Simulation summary

According to r2SCAN+rVV10, Cl at the Se position (site 1 of 2) in trigonal Mo2SSe2Te (space group P3m1, #156) (x_Cl = 25%) has a lattice constant a of 3.322 Å, a lattice constant c of 13.19 Å, a mean distance from the doped site to its 3 nearest neighbours of 2.593 Å and a change in volume per atom of -0.318 %. At the DFT-r2SCAN level, N at the B position in AlMn2B2 MAB phase (space group Cmmm, #65) (site fraction 1/10) shows a lattice constant a of 2.894 Å, a lattice constant b of 11.21 Å, a lattice constant c of 3.068 Å, a mean distance from the doped site to its 2 nearest neighbours of 1.493 Å and a change in volume per atom of 11.68 %. At the r2SCAN+rVV10 level, SnHfSe3 (space group P21/m) shows a lattice constant a of 7.395 Å, a lattice constant b of 3.831 Å, a lattice constant c of 9.480 Å, a density of 6.610 g/cm³, a mean distance to the nearest neighbour of 2.676 Å and a β of the conventional cell of 92.19 °. At the DFT-PBEsol level, Hf substituting for W in Fe2W (space group P63/mmc) (25% Hf) (remark: doubtful) shows a lattice constant a of 4.658 Å, a lattice constant c of 7.721 Å, a mean distance from the doped site to its 16 nearest neighbours of 2.792 Å and a change in volume per atom of 2.754 %. At the DFT-r2SCAN level, Fe at the Mn position (next to 1 Ag, 5 Mn and 8 Pd) in tetragonal AgPd5Mn4 (space group P4/mmm, #123) (x_Fe = 12.5%) (remark: not the ground state) shows a lattice constant a of 3.155 Å, a lattice constant c of 15.23 Å, a mean distance from the doped site to its 14 nearest neighbours of 2.847 Å and a change in volume per atom of -0.668 %. According to DFT-r2SCAN, cubic Ag4TeO4S (space group P213, #198) has a lattice constant a of 8.740 Å. Experimentally, Ag4TeO4S (P213) has a = 8.626 Å (powder X-ray diffraction). According to DFT-HSE06, orthorhombic CdCs2S2 (space group Ibam, #72) has a lattice constant a of 7.489 Å, a lattice constant b of 13.96 Å and a lattice constant c of 6.788 Å. According to DFT-r2SCAN, Au at the Pd position in hexagonal PdSrSb (space group P63/mmc, #194) (site fraction 1/12) has a lattice constant a of 4.553 Å, a lattice constant c of 18.33 Å, a mean distance from the doped site to its 3 nearest neighbours of 2.680 Å and a change in volume per atom of 0.529 %. According to DFT-r2SCAN, P at the C position (site 2 of 8) in monoclinic NbTa4Hf3C8 (space group Cm, #8) (site fraction 1/24) has a lattice constant a of 5.573 Å, a lattice constant b of 3.216 Å, a lattice constant c of 21.14 Å, a mean distance from the doped site to its 6 nearest neighbours of 2.450 Å and a change in volume per atom of 1.817 %. According to DFT-HSE06, S at the O position (4-fold site) in rhombohedral Ti3La4O12 (space group R-3, #148) (site fraction 1/24) has a lattice constant a of 5.589 Å, a lattice constant c of 27.62 Å, a mean distance from the doped site to its nearest neighbour of 2.456 Å and a change in volume per atom of 6.866 %. According to DFT-r2SCAN, Cl at the Te position (site 4 of 4) in trigonal Cd2MgSeTe2 (space group P3m1, #156) (site fraction 1/12) has a lattice constant a of 4.501 Å and a lattice constant c of 22.09 Å. According to DFT-r2SCAN, Sb substituting for Mg in Mg4P6N12S (space group I-43m) (1 in 8) has a lattice constant a of 8.328 Å, a mean distance from the doped site to its 3 nearest neighbours of 2.416 Å and a change in volume per atom of 1.558 %. According to DFT-HSE06, monoclinic Al3Ga4InN8 (space group Pm, #6) has a lattice constant a of 5.548 Å, a lattice constant b of 3.191 Å and a lattice constant c of 10.35 Å. According to DFT-PBEsol, hexagonal AlCrTaC (space group P-6m2, #187) has a lattice constant a of 2.976 Å and a lattice constant c of 13.14 Å. At the DFT-PBEsol level, Ce at the Sc position in wolframite-type TaScO4 (space group P2/c, #13) (site fraction 1/4) shows a lattice constant a of 4.909 Å, a lattice constant b of 5.667 Å, a lattice constant c of 5.178 Å, a mean distance from the doped site to its 6 nearest neighbours of 2.321 Å and a change in volume per atom of 3.813 %. According to DFT-r2SCAN, tetragonal Al3In3Y2N8 (space group P-4, #81) has a lattice constant a of 4.838 Å and a lattice constant c of 9.558 Å. At the DFT-r2SCAN level, orthorhombic VCu3S2Se2 (space group Cmm2, #35) shows a lattice constant a of 7.618 Å, a lattice constant b of 7.884 Å, a lattice constant c of 5.475 Å, a density of 4.682 g/cm³, a mean distance to the nearest neighbour of 2.266 Å and a mean distance from Se to its 4 nearest neighbours of 2.395 Å. At the DFT-r2SCAN level, monoclinic BiLi3O4 (space group P2/c, #13) shows a lattice constant a of 5.186 Å, a lattice constant b of 6.269 Å, a lattice constant c of 5.277 Å and a β of the conventional cell of 107.8 °. According to DFT-r2SCAN, O at the N position (4-fold site) in monoclinic Li3H3N2 (space group Pm, #6) (site fraction 1/8) has a lattice constant a of 3.773 Å, a lattice constant b of 3.402 Å, a lattice constant c of 5.299 Å, a mean distance from the doped site to its 2 nearest neighbours of 1.005 Å and a change in volume per atom of 6.215 %. According to DFT-PBEsol, monoclinic Ge4Si9C (space group Cm, #8) has a lattice constant a of 16.42 Å, a lattice constant b of 3.774 Å and a lattice constant c of 9.272 Å. According to DFT-HSE06, P at the N position (next to 1 Al and 3 Ga) in tetragonal Al2Ga5InN8 (space group P-4m2, #115) (site fraction 1/16) has a lattice constant a of 6.481 Å, a lattice constant c of 4.590 Å, a mean distance from the doped site to its 4 nearest neighbours of 2.235 Å and a change in volume per atom of 4.098 %. At the DFT-r2SCAN level, Fe substituting for Cu in CoAg2Cu (space group Pmm2) (1 in 8) (remark: doubtful: the cells may be in different spin or electronic states, so their differences needn't come from the stated change) shows a lattice constant a of 2.733 Å, a lattice constant b of 4.461 Å, a lattice constant c of 4.824 Å, a mean distance from the doped site to its 12 nearest neighbours of 2.730 Å and a change in volume per atom of 1.003 %. At the DFT-r2SCAN level, rhombohedral Pd5Pt3 (space group R-3m, #166) shows a lattice constant a of 5.533 Å and a lattice constant c of 13.59 Å. At the DFT-r2SCAN level, Na at the Pb position (site 2 of 7) in triclinic SnPb7Se3Te5 (space group P1, #1) (site fraction 1/14) shows a lattice constant a of 4.464 Å, a lattice constant b of 7.803 Å, a lattice constant c of 15.64 Å, a mean distance from the doped site to its 6 nearest neighbours of 3.177 Å and a change in volume per atom of -1.161 %.